Calculated properties

Task: estimate the HSE06 hybrid DFT result for LaWN2 (space group P4/mmm).
Answer: theoretical E_gap 0.0 eV

Q: What does PET-OMAD-S (machine-learned potential) give for Ti6HfAl (space group P-6m2) (1 + 1 superlattice)?
A: The bulk elastic modulus is 106 GPa.

Task: estimate the DFT (PBEsol) result for HgGeBi2 (space group I-42d).
Answer: heat of formation 0.2 eV per atom

Q: What does DFT (PBEsol) give for platinum diselenide (space group Pa-3)?
A: The mean density of states in a window of roughly ±0.4 eV centred on EF is 0.590 states/eV per atom.

Q: What does HSE06 hybrid DFT give for ordered Hf0.5Ti0.5CoB3 (space group Amm2) (superlattice with a 1 + 1 repeat)?
A: The theoretical E_gap is 0.0 eV.

Q: What does DFT (PBEsol) give for ordered CoZnSn0.5Ge0.5 (space group Cm) (superlattice with a 2 + 2 repeat)?
A: The mean density of states in a window of roughly ±0.4 eV centred on EF is 0.600 states/eV per atom.

Task: estimate the SevenNet-l3i5 (machine-learned potential) result for Ca2Mn2SbAsH2 (space group P21/m) (superlattice with a 2 + 2 repeat) (remark: not the ground state).
Answer: heat of formation -0.4 eV per atom

Task: estimate the r2SCAN meta-GGA result for Hf3Si (space group Pm-3n).
Answer: theoretical E_gap 0.0 eV

Q: What does PBEsol+D3(BJ) give for a sheet of GaTeSiAs (180°-twisted bilayer, Te-on-As stacking) (remark: doubtful)?
A: The ionization energy is 5.3 eV.

Task: estimate the r2SCAN meta-GGA result for InSb (space group P4/nmm) (remark: doubtful: it relaxed to a cell whose proportions differ from the given one's by over 8%).
Answer: mean density of states in a window of roughly ±0.4 eV centred on EF 0.329 states/eV per atom

Task: estimate the BEEF-vdW result for NaRhSe2 (space group R-3m).
Answer: directionally averaged hole effective mass (harmonic mean) 1.706 m0

Q: What does HSE06 hybrid DFT give for Zr2SnPt (space group C2/m) (superlattice with a 4 + 4 repeat)?
A: The mean density of states in a window of roughly ±0.4 eV centred on EF is 0.504 states/eV per atom.

Q: What does SCAN give for FeCoNiPt (space group Pmm2) (superlattice with a 1 + 1 repeat)?
A: The total magnetic moment per atom is 1.5 μB/atom.
In experiments on Fe0.25Co0.25Ni0.25Pt0.25 (alloy, Fm-3m), the saturation moment per atom is 1.456 μB (50 K, isothermal magnetization curve).

Task: estimate the rSCAN result for ZnSnGePBi (space group P1).
Answer: mean density of states in a window of roughly ±0.4 eV centred on EF 0.158 states/eV per atom

Q: What does mBEEF give for NbMoAs4 (space group P2/m) (1 + 1 superlattice)?
A: The mean density of states in a window of roughly ±0.4 eV centred on EF is 0.344 states/eV per atom.

Q: What does DFT (PBEsol) give for VGeO2 (space group R-3m)?
A: The total magnetic moment per atom is 0.0 μB/atom.

Q: What does r2SCAN meta-GGA give for YZnAsO (space group P4/nmm)?
A: The volume per atom is 17 Å³ per atom.

Task: estimate the r2SCAN meta-GGA result for Nb2V2PdIn (space group Cmm2) (2 + 2 superlattice).
Answer: volume per atom 16 Å³ per atom

Task: estimate the DFT (PBEsol) result for MoWBC2 (space group Imm2) (superlattice with a 3 + 3 repeat).
Answer: heat of formation 0.3 eV per atom

Task: estimate the PET-OMat-S (machine-learned potential) result for ordered Cr2Al0.5Ga0.5 (space group P4/mmm) (superlattice with a 1 + 1 repeat).
Answer: bulk elastic modulus 114 GPa

Task: estimate the DFT-LDA result for a sheet of ordered In0.5Ga0.5Se (bilayer, 0° twist, Se atop Se).
Answer: interlayer binding energy of the bilayer 0.071 J m⁻²

Task: estimate the DFT (PBEsol) result for SmInTe2 (space group R-3m).
Answer: theoretical E_gap 0.0 eV

Task: estimate the r2SCAN meta-GGA result for CoPdPt6Si2Ge2 (space group Pm) (superlattice with a 1 + 1 repeat).
Answer: mean density of states in a window of roughly ±0.4 eV centred on EF 0.301 states/eV per atom

Task: estimate the PET-OMat-S (machine-learned potential) result for MoCo3Ni4 (space group I4/mmm).
Answer: bulk elastic modulus 211 GPa